We ran MACE-MPA-0 (machine-learned potential) on the (111) surface plane of PdIn₂ (No. 225) (film thickness 18.3 Å) and found that its surface energy σ is 0.6 J/m2.
When a neutral oxygen interstitial (Oᵢ) in MnSb₄Se₇ (No. 12) (36-site supercell, all Δμ = 0 relative to the elemental phases) is calculated with GGA-PBEsol (remark: not the ground state; doubtful), the formation energy E_f is -1.5 eV.
We ran r²SCAN on Ti₃Rh₃Pt₃CuPd₂ (No. 2) and found that its transverse sound velocity v_t of the polycrystalline aggregate is 2.966 km/s and its Debye temperature derived from elastic moduli is 405.9 K.
We ran HSE on a neutral aluminum vacancy defect (v_Al) (site 2 of 4) in ordered In₀.₂Al₀.₈P₀.₈As₀.₂ (No. 44) (30-site supercell, all Δμ = 0 relative to the elemental phases) (remark: doubtful: it includes the strain energy of another functional's geometry) and found that its formation energy E_f is 5.2 eV.
We ran r²SCAN on 6R-calcium disilicide (No. 166) and found that its atomic volume is 22 Å3/atom. Experimentally, CaSi2 (P-3m1) has a volume of 22.25 Å³/atom (diffraction).
When a neutral palladium vacancy defect (v_Pd) (site 3 of 5) in WPd₁₂In₃ (No. 123) (periodic cell with 32 atoms) is calculated with r²SCAN, the density of states within about 0.4 eV of the Fermi energy is 0.451 states/eV per atom.
When a nanosheet of SbS₂ (No. 12) (number of layers: 2) is calculated with DFT-LDA, the conduction band minimum below the vacuum level is 3.7 eV.
We ran HSE12 on LiSrBi (No. 129) and found that its atomic volume is 29 Å3/atom.
We ran PET-OMAD-S (machine-learned potential) on ordered Cd₀.₅Hg₀.₅Te (No. 8) and found that its atomic volume is 34 Å3/atom.
When Nb4CrFeB4 (P4/m) is calculated with MACE-MPA-0 (machine-learned potential), the Voigt–Reuss–Hill shear modulus is 158.9 GPa, the polycrystalline Young's modulus (Hill) is 403.0 GPa, the highest Γ-point phonon frequency of the simulation cell is 634.4 cm-1, the ΔH_mix relative to Nb₂FeB₂ (P4/mbm) and Nb₂CrB₂ (P4/mbm) is -10.26 meV per atom, the ν_H is 0.268 and the polycrystalline P-wave velocity is 8.115 km/s.
We ran r²SCAN+D3(BJ) on a neutral magnesium vacancy defect (v_Mg) (site 2 of 3) in Mg₅Rh₆Bi (No. 12) (periodic cell with 36 atoms) and found that its density of states within about 0.4 eV of the Fermi energy is 0.429 states/eV per atom.
We ran r²SCAN on Ni₃Si₄ (No. 12) and found that its ρ is 5.481 g/cc, its avg. NN distance r_NN is 2.304 Å, its unit-cell parameter a is 10.78 Å, its b lattice parameter is 3.612 Å, its unit-cell edge length c is 4.633 Å and its cell angle beta (conventional cell) is 104.3 °.
When β-RbCrCl3 (C2/m) is calculated with HISS (remark: not the ground state), the calculated band gap is 4.3 eV.
When the (100) surface plane of AcHO₂ (No. 11) (film thickness 13.0 Å) is calculated with BEEF-vdW, the calculated band gap is 2.8 eV.
We ran r²SCAN on Be substituting for Mn in MnB (Cmcm) (1 in 12) and found that its substitution energy E_sub is 1.5 eV.
We ran r²SCAN on the (010) surface plane of orthorhombic perovskite bismuth indate (No. 33) (film thickness 8.4 Å) and found that its conduction band minimum below the vacuum level is 2.9 eV.
When a neutral Kr interstitial in Ba2Au5As3 (P-4m2) (30-atom cell, from the pure elements) is calculated with PET-OMAD-S (machine-learned potential), the formation energy E_f is 3.3 eV.
When Nb substituting for Si (site 2 of 4) in SiO2 (P1) (5% Nb) is calculated with DD-RSH-CAM (remark: doubtful), the calculated widest band gap in the vicinity of the Fermi level is 6.919 eV. In experiments on undoped SiO2 (α-quartz, P3121), the band gap is 8.9 eV.
When NiAu₅Cu₆ (No. 65) is calculated with MACE-MPA-0 (machine-learned potential), the formation energy from the elements is 0.0 eV per atom.
We ran mTASK on the (0001) surface plane of La₈Ir₃ (No. 148) (film thickness 8.1 Å) and found that its density of states within about 0.2 eV of the Fermi energy is 0.495 states/eV per atom.
We ran DFT-LDA on zinc replacing gallium (Zn_Ga) (next to 4 As) in Ga₂Al₄As₅Sb (No. 146) (substitution level 1/8) (remark: doubtful: it includes the strain energy of another functional's geometry) and found that its substitution energy E_sub is 0.7 eV.
When Mn2Fe2PtNi11 (P2/m) is calculated with GGA-PBEsol, the density of states within about 0.4 eV of the Fermi energy is 0.885 states/eV per atom, the spin polarization ratio near the Fermi energy is -15.88 % and the highest spin moment of any atom is 3.248 μ_B.
We ran r²SCAN on AuBiTe₃ (No. 36) and found that its m_e* is 0.28 m₀.
We ran DD-r²SCANH on a neutral nitrogen vacancy defect (Va_N) (site 1 of 3) in VS₂N₃Br₂ (No. 2) (periodic cell with 32 atoms) (remark: doubtful: the cells may be in different spin or electronic states, so their differences needn't come from the stated change) and found that its calculated widest band gap in the vicinity of the Fermi level is 1.996 eV and its calculated occupied-unoccupied gap is 1.996 eV.
We ran BLYP on ordered Ta₀.₅Nb₀.₅As₀.₅P₀.₅ (No. 8) (remark: doubtful: it includes the strain energy of another functional's geometry) and found that its ΔH_mix relative to Nb₂AsP (Cm) and Ta₂AsP (Cm) is -0.077 meV per atom.
When the (010) surface of TiVO4 (Imm2) (5.6 Å film) is calculated with SOGGA, the highest spin moment of any atom is 0.843 μ_B.
When Al substituting for Ni (site 1 of 3) in Ni3Bi2Se2 (C2/m) (1 in 12) is calculated with HSE, the density of states within about 0.4 eV of the Fermi energy is 0.258 states/eV per atom.
When the (010) surface plane of In₂AlSb₃ (No. 44) (film thickness 20.3 Å) is calculated with GGA-PBEsol, the surface energy σ is 0.5 J/m2.
We ran HSE on the (010) surface of Pd6AuSb2 (C2/m) (8.3 Å film) and found that its work function φ is 4.8 eV.
When ordered Cd₀.₇₅Hg₀.₂₅Se₀.₂₅S₀.₇₅ (No. 38) is calculated with r²SCAN, the atomic volume is 26 Å3/atom.
When a neutral ruthenium vacancy defect (v_Ru) (8-fold site) in Ru₂CoNi₂Al₃ (No. 160) (periodic cell with 32 atoms) is calculated with r²SCAN, the mean radial shift ⟨Δr⟩ of the defect's first neighbours (negative if inward) is -0.113 Å and the max. displacement of host atoms is 0.167 Å.
We ran GGA-PBEsol on Bi₂Si₃O₈Br (No. 1) (pair arrangement: intermediate) (remark: doubtful: the cells may be in different spin or electronic states, so their differences needn't come from the stated change) and found that its pairwise interaction energy ΔE_int (positive = repulsive) is -3.398 eV.